Crystal  Symmetry  System  Functional  Remark  net magnetic moment μ [μB per atom]  lab value
CuMg3O4  R-3m  -  r2SCAN  -  0.1  -
tetragonal HfCo6Sn  P4/mmm, tetragonal  -  PBEsol+SOC  -  0.7  -
orthorhombic MgMn2SSe2  Imm2, orthorhombic  -  r2SCAN  not the ground state  1.7  -
MgCr5S8  F-43m  -  WC  -  1.1  -
cubic perovskite SrFeO3  Pm-3m  -  HSE06  -  0.8  saturation moment per atom = 0.7 μB (in a saturating field, 4 K, pulsed-field magnetization along [111])
monoclinic Ni3Pt2Ag  Cm, monoclinic  -  r2SCAN  -  0.5  -
monoclinic C12H20CoN2O12  C2/m, monoclinic  pressurized to 1 GPa  optB88-vdW  -  0.1  -
cubic Cs2KMoF6  Fm-3m, cubic  -  r2SCAN  -  0.3  -